Task: estimate the GW (G0W0@PBEsol) result for MoSi2-type Cr2Al (at 6 GPa).
Answer: density of states within about 0.2 eV of the Fermi energy 0.825 states/eV per atom and average electron speed at the Fermi level 2.749 10⁵ m/s

Q: What does AM05 give for trigonal Co6PtNi2 in P-3m1 (remark: doubtful: it includes the strain energy of another functional's geometry)?
A: The formation energy is 0.05 eV/atom.

Task: estimate the optPBE-vdW result for monoclinic La3Au2Ga2 in C2/m.
Answer: density of states within about 0.2 eV of the Fermi energy 0.855 states/eV per atom

Q: What does PBEsol give for scheelite-type YVO4 in I41/a (-3% uniaxial strain along [001]) (remark: doubtful)?
A: The direction-averaged hole mass mh (harmonic mean) is 2.091 m₀.

Task: estimate the HSE06 result for tetragonal Ti3Mo5 in P4/mmm (-1.2% biaxial strain in the (110) plane).
Answer: V/N 15.4 Å3/atom

Task: estimate the r²SCAN result for orthorhombic TiNbMo5 in Fmm2.
Answer: density of states within about 0.2 eV of the Fermi energy 0.763 states/eV per atom

Q: What does rev-vdW-DF2 give for AsS in Fm-3m?
A: The formation energy is 0.08 eV/atom.
In experiments on AsS (realgar (β)), the formation enthalpy is -30.9 kJ/mol (298 K).

Q: What does HSE06 give for AlAsO4 in C2221 (-1% biaxial strain in the (001) plane)?
A: The V/N is 15.8 Å3/atom.
Experimentally, unstrained AlAsO4 (P3121) has a volume of 13.68 Å³/atom (diffraction).

Task: estimate the SOGGA11 result for monoclinic AsS3F in Pc.
Answer: calculated direct gap Eg,dir 1.864 eV

Q: What does PBEsol give for GaAl2Sb3 in P3m1 (P3m1 order with 33% unlike pairs)?
A: The V/N is 28.9 Å3/atom.

Task: estimate the HSE06+D3(BJ) result for monoclinic C3F3BrN2S3 in P21/m.
Answer: calculated E_gap 2.51 eV

Task: estimate the TPSS result for tetragonal Mg4GaPb5 in P4/mmm (remark: doubtful: it includes the strain energy of another functional's geometry).
Answer: formation energy -0.04 eV/atom

Q: What does PBEsol give for chalcopyrite silver gallium telluride (at 0.5 GPa)?
A: The V/N is 29.5 Å3/atom.
In experiments on AgGaTe2 (I-42d) at ambient pressure, the volume is 29.51 Å³/atom (diffraction).

Task: estimate the r²SCAN result for monoclinic bismuth tungstate in C2/m.
Answer: length of lattice vector a 16.23 angstrom, unit cell dimension b 3.818 angstrom, c-axis lattice parameter 8.254 angstrom, mass per unit volume 9.265 g/cm3, mean NN distance 2.055 angstrom and β (conventional cell) 102.0 deg
In experiments on Bi2WO6 (Pca21), the density is 9.5 g/cm³.

Task: estimate the HSE06+D3 result for rhombohedral sulfur in R-3 (at 0.5 GPa).
Answer: V/N 24.3 Å3/atom
Experimentally, S (R-3) at ambient pressure has a volume of 24.10 Å³/atom (diffraction).

Task: estimate the r²SCAN result for monoclinic CuGe2As3 in Cc (at 1 GPa).
Answer: length of lattice vector a 6.816 angstrom, unit cell dimension b 11.84 angstrom, c-axis lattice parameter 6.831 angstrom, mass per unit volume 5.533 g/cm3 and mean NN distance 2.362 angstrom

Task: estimate the HSE06 result for rhombohedral ordered Cd0.6Zn0.4S0.2Se0.8 in R3m.
Answer: calculated E_gap 1.66 eV

Q: What does TASK give for AgAlGeS4 in I-4 (-2% uniaxial strain along [001])?
A: The calculated E_gap is 2.78 eV.

Task: estimate the MACE-MPA-0+D3(BJ) (machine-learned potential) result for rhombohedral Ag3AsO3 in R3c (+1.5% biaxial strain in the (0001) plane).
Answer: V/N 14.1 Å3/atom

Q: What does revTPSS give for tetragonal WMnAs in P4/nmm (remark: not the ground state)?
A: The formation energy is 0.07 eV/atom.

Task: estimate the r2SCAN+rVV10 result for tetragonal TiRhAgAl in I-4m2.
Answer: formation energy -0.36 eV/atom

Q: What does HSE06 give for orthorhombic magnesium orthogermanate in Imma?
A: The calculated E_gap is 4.97 eV.
In experiments on Mg2GeO4 (spinel, Fd-3m), the optical gap is 5.1 eV (film, spectroscopic ellipsometry).

Task: estimate the r²SCAN result for orthorhombic CdAlF5 in Immm.
Answer: threshold energy for strong absorption (10 per micrometer) 6.979 eV, reflectance R at λ = 589 nm 2.910 %, n at 589 nm 1.411, extinction coefficient at 589 nm 0.000, n at 193 nm 1.591 and extinction coefficient at 193 nm 0.074

Task: estimate the HLE17 result for orthorhombic NiGaF5 in Immm (on the lattice of ZnGaF5).
Answer: largest single-site spin moment (m_max) 1.767 μB